Calculations on ordered Zr0.5Ti0.5Si [Pmn2_1, #31] with PET-OMat-S (machine-learned potential) yield a polycrystalline shear modulus in the Voigt-Reuss-Hill approximation of 87.86 GPa, a polycrystalline Young's modulus (Hill) of 218.0 GPa, a Poisson's ratio (Hill) of 0.240, a longitudinal wave speed cL in a polycrystal of 7.208 km s⁻¹, a vt (polycrystal) of 4.213 km s⁻¹ and a Debye temperature from elastic constants of 547.8 K. With r2SCAN+rVV10, we obtain for a P-for-N substitution in β-gallium(III) nitride (1 in every 27 substituted) a substitution energy of 2.58 eV. Calculations on a neutral O vacancy in K2TaNbO6 [Fm-3m] (30-atom cell) with DFT (PBE) (remark: doubtful: the moment doesn't fit the electron count, so bands are partly filled on this k-mesh) yield a cell spin magnetic moment of 1.051 μB and a largest on-site spin moment of 0.278 μB. With r2SCAN meta-GGA, we obtain for a P-for-Si substitution (next to 3 C) in Si3C [R-3m, #166] (16.7% P doping) an a of 3.520 Å, a c of 33.58 Å, an average distance from the dopant site to its 3 nearest neighbors of 2.064 Å and an atomic volume change ΔΩ/Ω0 of 1.313 %. With DFT (PBEsol), we obtain for ordered InP0.2As0.8 [I-4m2, #119] a formation energy from the elements of -0.19 eV atom⁻¹. With DFT-LDA, we obtain for a slab model of the (111) surface of intermetallic Fe3Ga (t ≈ 8 Å, outermost Fe atoms replaced with Ni) a magnetization M of 1.05 μ_B/atom. Calculations on rhodium metal [Fm-3m, #225] with DFT (PBEsol) yield an a of 3.791 Å, a mass density of 12.54 g/cm³, a mean nearest-neighbour distance of 2.681 Å and a shortest nearest-neighbor distance of 2.681 Å. In experiments on it, a = 3.796 Å (fcc, 293 K) and the density is 12.41 g/cm³ (wrought metal). With HSE06 hybrid DFT, we obtain for intermetallic GdPtBi [F-43m, #216] a magnetization M of 2.35 μ_B/atom. Measurements on it find a saturation moment per atom of 2.167 μB (single crystal, in a saturating field, 1.4 K, high-field magnetisation). With DFT (PBEsol), we obtain for ordered Sc0.5In0.5N [P4/mmm, #123] a bulk modulus B of 194 GPa. Calculations on a 2D sheet of Sn2Pt2Se3S5 with DFT (PBEsol) (remark: doubtful) yield an electron affinity of 4.87 eV. With DFT (PBEsol), we obtain for the (110) surface of TiWRu2 [P4/mmm] (12.5 Å film) a mean nearest-neighbour distance of 2.584 Å, a geometric slab thickness excluding atomic radii of 10.85 Å and a shortest nearest-neighbor distance of 2.524 Å. With DFT (PBE), we obtain for the neutral In vacancy in delafossite copper indium oxide [R-3m, #166] (supercell of 28 atoms) an average outward displacement of the defect's nearest neighbors of 0.266 Å and a maximum host-atom displacement Δr_max of 0.269 Å. With r2SCAN meta-GGA, we obtain for ScIn3O6 [R3] an electron effective mass m* of 0.29 m₀. Calculations on a neutral Al-on-P antisite defect in GaAl3PAs3 [Pm, #6] (32-atom supercell, elemental reference states) with r2SCAN meta-GGA (remark: doubtful: it includes the strain energy of another functional's geometry) yield a ΔEf of 4.11 eV. With r2SCAN+D4, we obtain for a 2D sheet of 6H-cadmium(II) iodide [P3m1, #156] (2L) an ionization potential of 6.58 eV. Calculations on Sn substituting for Al (next to 6 Al and 6 Cu) in η2-AlCu [C2/m] (10% Sn) with r2SCAN meta-GGA yield an a of 12.12 Å, a b of 4.103 Å, a c of 6.930 Å, an average distance from the dopant site to its 12 nearest neighbors of 2.787 Å and an atomic volume change ΔΩ/Ω0 of 3.263 %. Calculations on a neutral Te vacancy in Zn2SeTe [P3m1] (36-atom cell) with PBE+D3(BJ) yield a calculated max. energy gap near EF of 0.931 eV and a calculated energy separation between the highest filled and lowest empty states of 0.931 eV. Experiment gives undoped ZnSe0.5Te0.5 (alloy, F-43m) a band gap of 2.3 eV. With DFT (PBEsol), we obtain for the (11-20) surface of hcp Fe [P63/mmc] (3.6 Å film) (remark: doubtful) a mean nearest-neighbour distance of 2.218 Å, a geometric slab thickness excluding atomic radii of 2.206 Å and a shortest nearest-neighbor distance of 2.206 Å. With r2SCAN+D3(BJ), we obtain for Li4AlGa3C4 (lithium aluminum gallium carbide) [P-43m, #215] a mean atomic volume of 10.0 Å³/atom. Calculations on Hg substituting for Ag (9-fold site) in RbAg4In6 [P-6m2] (12.5% Hg) with rev-vdW-DF2 yield an electronic DOS in a window of about ±0.4 eV centered on the Fermi energy of 0.358 states/eV per atom. Calculations on the (110) surface of AlN [F-43m] (7.8 Å film) with r2SCAN meta-GGA yield an ionization potential of 5.63 eV. In experiments on AlN (P63mc), the ionisation energy is 9.5 eV (air-exposed epitaxial film, unchanged after sputter and anneal, synchrotron ARUPS). With AM05, we obtain for intermetallic LiAuSn2 [P-3m1, #164] an electronic DOS in a window of about ±0.4 eV centered on the Fermi energy of 0.353 states/eV per atom. Calculations on a Sb-for-Te substitution (site 1 of 3) in Pb6SeTe5 [P2/m, #10] (1 in every 10 substituted) with r2SCAN meta-GGA yield a calculated max. energy gap near EF of 0.813 eV and a calculated energy separation between the highest filled and lowest empty states of 0.000 eV. Calculations on the (110) surface of intermetallic TaRu2Al [P4/mmm, #123] (film 6.6 angstroms in thickness) with DFT (PBE) yield a surface formation energy of 2.43 J m-2. Calculations on CaCdBi4O12 (calcium cadmium bismuth oxide) [Pm, #6] with DFT (PBEsol) yield a mean atomic volume of 14.3 Å³/atom. With DFT (PBEsol), we obtain for a Hf-for-Nb substitution in niobium disilicide [P3_112, #151] (1 in every 9 substituted) an electronic DOS in a window of about ±0.4 eV centered on the Fermi energy of 0.303 states/eV per atom. Calculations on the (001) surface of orthorhombic calcium titanium oxide [Pnma, #62] (film 10.7 angstroms in thickness) with r2SCAN meta-GGA yield an ionization potential of 6.44 eV. Calculations on GaAl2P2As [P3m1, #156] with mBJ yield a calculated max. energy gap near EF of 1.907 eV and a calculated energy separation between the highest filled and lowest empty states of 1.907 eV. With DFT (PBEsol), we obtain for the (100) surface of trisodium vanadate [I-42m, #121] (film 7.5 angstroms in thickness) a calculated bandgap energy of 2.19 eV. With vdW-DF-cx, we obtain for Zr2TiS3Se3 [R3, #146] (remark: doubtful: the gap is so narrow that the bands may be crossed or inverted) a calculated bandgap energy of 0.05 eV. With HSE06@PBE, we obtain for the (11-20) surface of sodium lanthanum oxide [R-3m, #166] (film 5.4 angstroms in thickness) an electron affinity of 1.33 eV. With PBE+D3(BJ), we obtain for a 2D sheet of ordered InSe0.5S0.5 [Cm, #8] (2L) a mean nearest-neighbour distance of 2.578 Å, a z_max − z_min of the atomic positions of 13.72 Å and an average spacing between neighboring layers of 8.220 Å.